Cu3Au-type TaIr$_3$ by GGA-PBEsol -> elastic constant C44 277.5 GPa, Poisson's ratio (Hill average) 0.237, longitudinal speed of sound in a polycrystal 5.535 km/s, transverse speed of sound in a polycrystal 3.248 km/s, elastic Debye temperature 438.2 K
simple cubic antimony by GGA-PBEsol -> elastic constant C44 9.07 GPa
CuCoNi [#107] by PET-OMat-S (machine-learned potential) -> elastic constant C44 111.7 GPa, Poisson's ratio (Hill average) 0.307, longitudinal speed of sound in a polycrystal 5.557 km/s, transverse speed of sound in a polycrystal 2.930 km/s, elastic Debye temperature 436.6 K
hexagonal-diamond germanium [#194] by GGA-PBE -> elastic constant C44 33.53 GPa, Poisson's ratio (Hill average) 0.169, Vickers hardness (empirical estimate) 6.207 GPa, longitudinal speed of sound in a polycrystal 4.587 km/s, transverse speed of sound in a polycrystal 2.894 km/s, elastic Debye temperature 326.1 K; vs experiment: Ge (Fd-3m): microindentation hardness 7.644 GPa, longitudinal speed of sound 5400 m/s, transverse speed of sound 3.26 km/s, Debye temperature 374 K (compiled low-temperature limit); Ge (diamond, Fd-3m): Poisson's ratio 0.27 (300 K)
TaWRu$_6$ [#123] by PET-OMat-S (machine-learned potential) -> elastic constant C44 179.9 GPa, Poisson's ratio (Hill average) 0.289, longitudinal speed of sound in a polycrystal 5.748 km/s, transverse speed of sound in a polycrystal 3.133 km/s, elastic Debye temperature 425.8 K
B2 FeCo by r2SCAN meta-GGA -> elastic constant C44 143.7 GPa, largest spin moment on one atom 3.045 μB, Poisson's ratio (Hill average) 0.260, longitudinal speed of sound in a polycrystal 6.448 km/s, transverse speed of sound in a polycrystal 3.672 km/s, elastic Debye temperature 539.7 K; vs experiment: ordered moment 2.9 μB (for Fe)
defect chalcopyrite mercury gallium selenide by PET-OMat-S (machine-learned potential) -> elastic constant C44 25.94 GPa, Poisson's ratio (Hill average) 0.254, longitudinal speed of sound in a polycrystal 3.124 km/s, transverse speed of sound in a polycrystal 1.795 km/s, elastic Debye temperature 197.3 K
ordered PbTe$_{0.5}$S$_{0.5}$ [#123] by SevenNet-l3i5 (machine-learned potential) -> elastic constant C44 10.91 GPa, Poisson's ratio (Hill average) 0.289, longitudinal speed of sound in a polycrystal 2.966 km/s, transverse speed of sound in a polycrystal 1.617 km/s, elastic Debye temperature 170.0 K
TaNb$_6$P$_7$ [#187] by PET-MAD-S 1.6 (machine-learned potential) -> elastic constant C44 163.2 GPa
MgB$_2$HfO$_6$ [#148] by MACE-MPA-0 (machine-learned potential) -> elastic constant C44 59.96 GPa, Poisson's ratio (Hill average) 0.255, longitudinal speed of sound in a polycrystal 6.684 km/s, transverse speed of sound in a polycrystal 3.831 km/s, elastic Debye temperature 586.8 K
bcc chromium by GGA-PBE (remark: doubtful) -> elastic constant C44 100.5 GPa, Poisson's ratio (Hill average) 0.291, longitudinal speed of sound in a polycrystal 7.557 km/s, transverse speed of sound in a polycrystal 4.100 km/s, elastic Debye temperature 602.6 K; vs experiment: C44 100.7 GPa (bcc, 300 K), Poisson's ratio 0.21 (polycrystal, 295 K), longitudinal speed of sound 6.5 km/s (298 K), transverse speed of sound 4.01 km/s, Debye temperature 630 K (bcc)
In2PAs [P3m1] by GGA-PBE -> elastic constant C44 22.62 GPa, Poisson's ratio (Hill average) 0.281, Vickers hardness (empirical estimate) 4.093 GPa, longitudinal speed of sound in a polycrystal 4.234 km/s, transverse speed of sound in a polycrystal 2.335 km/s, elastic Debye temperature 255.1 K